DFT results

* ordered Ba0.75Sr0.25C2 in C2, #5: hybrid DFT (HSE06) computed min. direct gap 3.553 eV
* LiNbO2 in R3m, #160: DFT-LDA computed min. direct gap 1.730 eV
* ordered Mg0.75Cd0.25O in Cmmm, #65, at 15 GPa: BEEF-vdW computed min. direct gap 3.096 eV
* PtS6Sn2 in P-3m1, #164: hybrid DFT (HSE06) computed min. direct gap 2.376 eV
* Ba2Ta2O7 in Imma, +2.4% shear strain between [001] and [010]: evGW0@r²SCAN computed min. direct gap 5.097 eV
* LaNbS4 in P2/c, #13: sX-LDA computed min. direct gap 1.604 eV
* half-Heusler GePtTi in F-43m, #216, uniaxial [111] strain of +2%, laterally clamped: rMS-RPBEl computed min. direct gap 1.834 eV
* AsClSe in P3m1, #156, at 1 GPa: rVV10 computed min. direct gap 0.940 eV
* FrRb2TaO4 in I-42m, -1% biaxial strain in the (001) plane: hybrid DFT (HSE06) computed min. direct gap 4.849 eV
* GaAl2NP2 in P3m1, +1% biaxial strain in the (0001) plane: vdW-DF-C09 (remark: doubtful: the gap is so narrow that the bands may be crossed or inverted) computed min. direct gap 0.118 eV
* NbRb3SeTe3 in R3m, #160: LMBJ computed min. direct gap 1.646 eV
* M-type LuO4Ta, biaxially strained by -2.4% in the (001) plane: DFT (PBEsol) computed min. direct gap 3.909 eV
* 9R-SZn: GW (G0W0@r²SCAN) computed min. direct gap 3.639 eV; vs experiment: SZn (sphalerite, F-43m): band gap = 3.6 eV
* H4PtSr2 in I4/mmm, #139: hybrid DFT (HSE06) computed min. direct gap 1.877 eV
* Ca3Ga2O6 in I4/mmm, #139, at 9 GPa: DFT (PBEsol) computed min. direct gap 2.857 eV
* GaLaO3 in P63/mmc, #194: r²SCAN+D3(BJ) computed min. direct gap 3.258 eV; vs experiment: GaLaO3 (Pnma): band gap = 4.4 eV